Simulation summary

Task: estimate the GGA-PBEsol result for nickeline (NiAs) in P63/mmc.
Answer: elastic stiffness constant C$_{13}$ 113.2 GPa, elastic stiffness constant C$_{33}$ 242.3 GPa, elastic stiffness constant C$_{44}$ 65.07 GPa, ν$_{VRH}$ 0.345, longitudinal sound speed in the polycrystalline material 5.318 km/s and transverse sound velocity v$_{t}$ of the polycrystalline aggregate 2.589 km/s

Task: estimate the GGA-PBEsol result for Ca2PdO3 in Immm.
Answer: average volume per atom 12.9 Å³/atom

Task: estimate the HSE06@PBE result for Cs1 F4 Rb3 in Pm-3m.
Answer: computed band gap E$_{g}$ 7.24 eV

Task: estimate the GGA-PBEsol result for rock-salt TiN in Fm-3m (at 3 GPa).
Answer: average volume per atom 9.2 Å³/atom
Experiment gives TiN (Fm-3m) at ambient pressure a volume of 9.49 Å³/atom (diffraction).

Q: What does GGA-PBEsol give for rock-salt ScN in Fm-3m (+1.6% uniaxial strain along [110])?
A: The N(E) within ~0.2 eV of E$_{F}$ is 0.029 states/eV per atom, the E$_{strain}$ is 3.469 meV/atom and the axial stress under uniaxial loading (tensile positive) is 6.142 GPa.

Task: estimate the GGA-PBEsol result for B2 RhAl.
Answer: resistivity ρ at 300 K 4.3 μΩ·cm

Task: estimate the Stillinger-Weber (force field) result for Hg1 Se1 Te2 Zn2 in I-4m2.
Answer: min. optical phonon freq. at Γ (imag. as negative) 58.97 cm⁻¹

Q: What does GGA-PBE give for B2 YZn (+2% biaxial strain parallel to (001))?
A: The N(E) within ~0.2 eV of E$_{F}$ is 1.115 states/eV per atom, the mean magnitude of the group velocity on the Fermi surface is 2.941 10⁵ m/s, the E$_{strain}$ is 5.109 meV/atom and the average in-plane stress (σ$_{xx}$ + σ$_{yy}$)/2 (tensile > 0) is 1.787 GPa.

Task: estimate the PET-OMat-S (machine-learned potential) result for 4H-Ag in P6$_{3}$/mmc.
Answer: B$_{0}$ 88 GPa
Experiment gives Ag (fcc, Fm-3m) a bulk modulus of 100.7 GPa.

Q: What does PET-OMAD-S (machine-learned potential) give for Cu3 Ga1 In2 O6 in C2/m?
A: The isotropic shear modulus μ (Hill approximation) is 45.56 GPa, the Young's modulus E in the Hill approximation is 123.4 GPa, the largest normal-mode wavenumber at the simulation cell's Brillouin-zone center is 668.0 cm⁻¹, the alloy formation enthalpy from the R-3m parent compounds CuGaO$_{2}$ and CuInO$_{2}$ is 11.51 meV/atom, the ν$_{VRH}$ is 0.355 and the longitudinal sound speed in the polycrystalline material is 5.623 km/s.

Q: What does GGA-PBEsol give for rhombohedral BaTiO$_{3}$ (+1.5% biaxial strain parallel to (0001), zero out-of-plane strain)?
A: The E$_{strain}$ is 5.615 meV/atom and the average in-plane stress (σ$_{xx}$ + σ$_{yy}$)/2 (tensile > 0) is 4.690 GPa.

Q: What does r²SCAN give for infinite-layer CaCuO$_{2}$ (at a pressure of 20 GPa)?
A: The average volume per atom is 10.3 Å³/atom.

Task: estimate the GGA-PBEsol result for Na1 S2 Y1 in R-3m (at a pressure of 1 GPa).
Answer: ΔV/V$_{0}$ -1.983 %

Q: What does LDA (VWN) give for Ti2InN in P63/mmc?
A: The computed band gap E$_{g}$ is 0.00 eV.
In experiments on it, the band gap is 0 eV (Cr2AlC type, a metal, no gap).

Task: estimate the GGA-PBEsol result for C1 Hf1 N2 Ti2 in P-3m1.
Answer: formation energy -1.59 eV atom⁻¹

Q: What does PBE+D3 give for rock-salt CaTe in Fm-3m (+1% biaxial strain in the (001) plane)?
A: The computed band gap E$_{g}$ is 1.54 eV.
As measured, unstrained CaTe (Fm-3m) has an optical gap of 4.1 eV.

Q: What does GGA-PBEsol give for rhombohedral LaOF in R-3m (remark: without LO-TO splitting)?
A: The highest-frequency Γ mode without LO–TO splitting is 454 cm⁻¹.

Task: estimate the GGA-PBE result for Mg3 O4 Zn1 in Pm-3m.
Answer: computed minimum direct energy gap 3.180 eV

Task: estimate the TPSS result for Si3 Sn1 in P-4m2 (-2.4% strain applied along the [100] axis).
Answer: E$_{strain}$ 5.529 meV/atom and axial stress under uniaxial loading (tensile positive) -3.151 GPa

Q: What does MACE-MPA-0 (machine-learned potential) give for L12 Pt$_{3}$Ag (remark: without LO-TO splitting)?
A: The highest-frequency Γ mode without LO–TO splitting is 177 cm⁻¹.

Q: What does PET-OMAD-S (machine-learned potential) give for cubic perovskite CsCdF₃ in Pm3̄m, no. 221?
A: The average volume per atom is 17.8 Å³/atom.

Task: estimate the HSE06 result for ScGaAl2N4 in P-42m (+3.6% biaxial strain in the (001) plane, other dimensions held).
Answer: computed minimum direct energy gap 4.114 eV

Q: What does GGA-PBEsol give for H1 In1 O2 in Pmn2$_{1}$?
A: The θ$_{D}$ from elastic constants is 507.4 K.

Task: estimate the GGA-PBEsol result for Mo3 N4 Ta1 in P-6m2.
Answer: min. optical phonon freq. at Γ (imag. as negative) 126.9 cm⁻¹, ab-plane electron-phonon resistivity at 300 K 23.98 μΩ·cm, phonon-limited electrical resistivity ρ$_{c}$ at 300 K 117.7 μΩ·cm, electron-phonon mass enhancement parameter λ 1.019 and mean free path of electrons at 300 K 3.406 nm